Computed values

tetragonal RhCuAl2 (P4mm, tetragonal), -1% isotropic strain within the (001) plane | DFT (PBE) | calculated energy gap 0.0 eV
GaAl4As5 (R3m) | PET-OMat-S (machine-learned potential) | V/N 24 A^3/atom
monoclinic Al5BP6 (Cm, monoclinic) | DFT (r2SCAN) | V/N 19 A^3/atom
monoclinic Cd3S2Se (Cm, monoclinic), (100) in-plane biaxial strain of -2.25%, no out-of-plane cell relaxation | MACE-MPA-0 (machine-learned potential) | strain energy Es 9.229 meV atom⁻¹ | avg. in-plane stress (+ = tension) -2.503 GPa
orthorhombic Cu2CoSnSe4 (copper cobalt tin selenide) (Fmm2, orthorhombic) | DFT (PBEsol) | average DOS within approximately ±0.4 eV of the Fermi level 0.492 states/eV per atom | highest spin magnetic moment among all atomic sites 1.789 μ_B
trigonal Ga2AlAs3 (P3m1, trigonal), (0001) in-plane biaxial strain of +2.4%, no out-of-plane cell relaxation | PBEsol+D3(BJ) | electron band mass 0.04 mₑ
hexagonal Nb4VC2N3 (P-6m2, hexagonal), under uniaxial strain of -2.25% in the [11-20] direction | DFT (r2SCAN) | average DOS within approximately ±0.2 eV of the Fermi level 0.488 states/eV per atom | strain energy Es 7.893 meV atom⁻¹ | σ_uniaxial (tensile > 0) -10.43 GPa
tetragonal TaN (tantalum nitride) (I41md, tetragonal) | DFT (PBE) | V/N 11 A^3/atom [lab value: TaN (P6/mmm): volume = 11.28 Å³/atom (diffraction)]
monoclinic Hf2GeSiO8 (Pm, monoclinic), sheared by +3% between the [001] and [010] axes | DFT (PBEsol) | avg. NN distance rNN 1.895 Å | minimum distance from Ge to its nearest neighbors 1.886 Å | longest Ge–X distance (X = first-shell neighbor) 1.994 Å
BaMnGe (P4/nmm), -2.4% biaxial strain in the (001) plane | DFT (LDA) | net magnetization 0.0 Bohr magnetons per atom
orthorhombic Rb3HgCr2Ge2 (Pmmn, orthorhombic) | DFT (PBE) | highest spin magnetic moment among all atomic sites 3.760 μ_B
monoclinic MgTiO3 (magnesium titanate) (C2/m, monoclinic), (001) in-plane biaxial strain of +4.5%, no out-of-plane cell relaxation | MACE-MPA-0+D3(BJ) (machine-learned potential) (remark: without LO-TO splitting) | maximum zone-center phonon frequency (no LO-TO splitting) 781 1/cm [lab value: unstrained MgTiO3 (R-3): highest zone-centre phonon = 714 cm⁻¹ (powder, 293 K, Raman spectroscopy)]
hexagonal La2AlAs3 (P-6m2, hexagonal) | DFT (r2SCAN) | average DOS within approximately ±0.2 eV of the Fermi level 0.364 states/eV per atom
tetragonal Sb2S2Te (I41md, tetragonal) | HSE06@PBE | calculated smallest valence-to-conduction band gap at the same k-point 1.956 eV
rhombohedral BaY2HfO6 (R32, rhombohedral) | DFT (PBEsol) | calculated energy gap 2.5 eV
In7P5As2 (R3m), +1.2% uniaxial strain along [0001] | WC | calculated energy gap 0.1 eV
YNbO4 (P-4m2), at 6 GPa | HSE03 | calculated energy gap 2.8 eV [lab value: YNbO4 (C2/c) at ambient pressure: band gap = 4.4 eV (transmittance)]
TaWSe4 (P-6m2) | DFT (r2SCAN) | average DOS within approximately ±0.2 eV of the Fermi level 0.394 states/eV per atom
monoclinic Sn3Si5C4Ge4 (Pm, monoclinic) | DFT (PBEsol) | V/N 17 A^3/atom
rhombohedral In2PSb (R3m, rhombohedral) | PET-OMat-S (machine-learned potential) | arithmetic mean of the Voigt and Reuss shear moduli 20.60 GPa | E_Hill 53.37 GPa | C11 75.08 GPa | C12 27.55 GPa | C13 24.90 GPa | C33 86.53 GPa
PtIn2 (Fm-3m) | LDA (VWN) | average DOS within approximately ±0.2 eV of the Fermi level 0.380 states/eV per atom | mean Fermi velocity ⟨vF⟩ 11.34 10⁵ m/s
orthorhombic GaB7N8 (Imm2, orthorhombic) | GFN1-xTB (tight binding) | electron band mass 0.96 mₑ
cubic SnZrO3 (Pm-3m, cubic) | SCAN | electron band mass 0.26 mₑ
orthorhombic SnSi2O6 (C222, orthorhombic), +3% isotropic strain within the (100) plane | DFT (PBE) | a-axis length 5.102 Å | lattice constant b 9.910 Å | c-axis lattice parameter 6.090 Å | ρ 2.921 g cm⁻³ | avg. NN distance rNN 1.668 Å | minimum distance from O to its nearest neighbors 1.626 Å
σ-nickel pyrophosphate | DFT (r2SCAN) | net magnetization 0.0 Bohr magnetons per atom
orthorhombic Rb2Sr8Si3S5 (Fmm2, orthorhombic) | MACE-MPA-0 (machine-learned potential) | V/N 31 A^3/atom
FeBiO3 (Pm-3m) | DFT (r2SCAN) | net magnetization 0.8 Bohr magnetons per atom [lab value: FeBiO3 (perovskite): saturation moment per atom = 0.01 μB (in a saturating field, 5 K, weak ferromagnetism of canted antiferromagnet, epitaxial film, SQUID magnetometry)]
monoclinic HfZrSe4 (P21/m, monoclinic), under uniaxial strain of -3% in the [100] direction | DFT (PBEsol) | calculated energy gap 0.6 eV
CsCu2Br3 (Cmcm), -3.6% biaxial strain in the (001) plane, other dimensions held | PBE0+D4 | calculated energy gap 4.1 eV [lab value: unstrained CsCu2Br3 (Cmcm): optical gap = 3.89 eV (powder, photoluminescence excitation peak at room temperature)]
hexagonal TaNbS2Te2 (P-6m2, hexagonal), -3% isotropic strain within the (0001) plane | DFT (LDA) | average DOS within approximately ±0.2 eV of the Fermi level 1.000 states/eV per atom
hexagonal WTiP2Cl2 (P-6m2, hexagonal) | DFT (PBEsol) | average DOS within approximately ±0.2 eV of the Fermi level 0.774 states/eV per atom
trigonal GeSi3 (P3m1, trigonal) | DFT (r2SCAN) | lowest optical phonon frequency at Γ (imaginary shown as negative) 69.59 1/cm